DFT results

Within mBJ, trigonal Mg$_{2}$O$_{3}$Zn (#164) is found to have an average electron effective mass of 0.40 m₀.
Within GGA-PBEsol, monoclinic Al$_{4}$CdO$_{7}$ (#15) (ε = +2.4% along [100], all other strain components zero) (remark: doubtful) is found to have a m$_{h}$* (harmonic average over directions) of 1.463 m₀.
Within GGA-PBE, orthorhombic O$_{4}$TiV (#65) (uniaxially strained by +0.5% along [001]) is found to have a total magnetic moment per atom of 0.2 μ_B/atom.
Within r²SCAN, monoclinic Co$_{6}$HfSi$_{6}$Zr$_{2}$ (#12) (+1.6% biaxial strain in (001), no Poisson relaxation) is found to have a computed energy gap of 0.0 eV.
cubic CdF$_{2}$ (#225) (with the lattice vectors of HgF$_{2}$) was studied in MACE-MPA-0 (machine-learned potential), where its Hill shear modulus equals 11.18 GPa, its isotropic Young's modulus in the Voigt–Reuss–Hill (VRH) scheme equals 31.49 GPa, its elastic tensor component C$_{11}$ equals 119.0 GPa, its elastic tensor component C$_{12}$ equals 25.72 GPa, its elastic tensor component C$_{44}$ equals 1.66 GPa and its Voigt-Reuss-Hill Poisson ratio ν$_{VRH}$ equals 0.408. Measurements on unstrained CdF2 (Fm-3m) find a shear modulus of 33 GPa and a C44 of 21.8 GPa. Measurements on unstrained CdF2 (fluorite, Fm-3m) find a C11 of 184 GPa (single crystal, 295 K), a C12 of 68 GPa (single crystal, 300 K, ultrasonic) and a Poisson's ratio of 0.358 (295 K, Hill average of single-crystal constants, ultrasonic pulse).
Within GGA-PBE, LiSr3SbO6 (R-3c) is found to have a B$_{0}$ of 87 GPa.
Within PBE+D3(BJ), orthorhombic MgO$_{2}$Sn (#74) is found to have a computed energy gap of 1.6 eV.
Within GGA-PBEsol, tetragonal GeMgN$_{4}$Si$_{2}$ (#82) (at 16 gigapascals) is found to have a cell volume per atom of 10 Å³/atom.